Simulation summary

crystal & symmetry & system & functional & remark & result & experimental value \\
\hline
Cd₂Hg₂SeTe₃ & #38 & - & hybrid DFT (HSE06) & - & calculated VBM–CBM gap 0.4 eV & - \\
Ni3Ag6Sn2Bi & P3m1 & - & r²SCAN+rVV10 & - & E_form 0.1 eV atom⁻¹ & - \\
MnAgCuAl & #216 & (001)-plane biaxial strain: -1% & DFT (LDA) & - & orbital magnetic moment of the most magnetic element 0.009 μB & - \\
KTlO & #12 & -1.2% strain applied along the [010] axis & DD-PBE0 & - & calculated minimum direct band gap 2.961 eV & - \\
Nb₂Ru₅Co & #47 & - & DFT-PBEsol & - & calculated VBM–CBM gap 0.0 eV & - \\
Sc₂AuIn₈ & #123 & - & MACE-MPA-0 (machine-learned potential) & - & polycrystalline shear modulus in the Voigt-Reuss-Hill approximation 14.42 GPa; VRH Young's modulus 40.09 GPa; C11 83.92 GPa; C12 46.92 GPa; C13 52.35 GPa; C33 76.19 GPa & - \\
Y₂AuPd₃ & #99 & +0.5% strain applied along the [100] axis & DFT-PBEsol & doubtful & electronic density of states near the Fermi level (within about 0.2 eV) 0.436 states/eV per atom & - \\
MgHgTe2 & Aem2 & - & DFT-PBEsol & - & effective mass of electrons 0.08 m_0 & - \\
AlB2-type chromium diboride & - & (0001)-plane biaxial strain: +1% & HSEsol & - & calculated VBM–CBM gap 0.0 eV & unstrained CrB2 (P6/mmm): band gap = 0 eV (a metal, no gap) \\
4H-elemental silver & - & -1% strain applied along the [0001] axis & DFT (r2SCAN) & - & V/N 17 A^3/atom & unstrained Ag (P63/mmc): volume = 18.04 Å³/atom (diffraction) \\
Sr₂IrH₅ & #107 & - & DFT-PBEsol & - & reciprocal of the direction-averaged inverse hole effective mass 1.141 m_0; polycrystalline shear modulus in the Voigt-Reuss-Hill approximation 29.30 GPa; VRH Young's modulus 72.59 GPa; C11 78.33 GPa; C12 33.86 GPa & - \\
hexagonal zinc telluride & #186 & +1% strain applied along the [112̄0] axis & hybrid DFT (HSE06) & - & effective mass of electrons 0.12 m_0 & unstrained ZnTe (F-43m): electron mass = 0.12 m_e (weighted average over directions) \\
GaSnBi & I4mm & - & DFT (r2SCAN) & - & calculated VBM–CBM gap 0.0 eV & - \\
Li₂Ba₇Cd₂P₁₂O₄₀ & #2 & - & DFT-PBEsol & - & V/N 14 A^3/atom & - \\
C5H10CdN4O4S2 & P212121 & at 4 GPa & rVV10 & - & V/N 10 A^3/atom & - \\
HfSnPtS6 & P-31c & - & r²SCAN+rVV10 & - & cell length a 6.204 Å; length of lattice vector c 11.92 Å; D_calc 5.725 g/cc; average nearest-neighbor distance 2.442 Å & - \\
anticotunnite lithia & - & (100)-plane biaxial strain: -1.5% & hybrid DFT (HSE06) & - & longest center-to-vertex distance in the Li coordination polyhedron 2.079 Å; out-of-plane strain ε⊥ for the (100) orientation 0.557 % & - \\
Y₂Au₅P₂ & #123 & - & DFT-PBEsol & - & electronic density of states near the Fermi level (within about 0.2 eV) 0.464 states/eV per atom & - \\
Hf₃Fe & #63 & (001)-plane biaxial strain: +1% & DFT (r2SCAN) & - & electronic density of states near the Fermi level (within about 0.2 eV) 1.073 states/eV per atom; E_strain 1.985 meV/atom; mean in-plane stress σ∥ (positive = tensile) 1.710 GPa & - \\
NbRhCoCu & #216 & - & hybrid DFT (HSE06) & - & electronic density of states near the Fermi level (within about 0.2 eV) 0.179 states/eV per atom; avg. Fermi velocity vF 4.635 10⁵ m/s & - \\
Fe₂Mg₂OTe₃ & #115 & 90° spin spiral & hybrid DFT (HSE06) & - & maximum spin magnetic moment on a single atom 3.439 μB & - \\
Ag₂MgSiO₄ & #82 & - & DFT-PBEsol & - & median energy of optical transitions 7.264 eV & - \\
Pr₂Fe₂O₃Se₂ & #139 & (001)-plane biaxial strain: +1.5% & hybrid DFT (HSE06) & doubtful & calculated VBM–CBM gap 1.1 eV & - \\
YZn₂Al & #194 & - & PET-MAD-S 1.6 (machine-learned potential) & - & C44 51.78 GPa; Poisson's ratio νH in the Hill approximation 0.253; vL (polycrystal) 4.864 km/s; shear sound speed (polycrystalline) 2.798 km/s; Debye temperature from elastic constants 346.3 K & - \\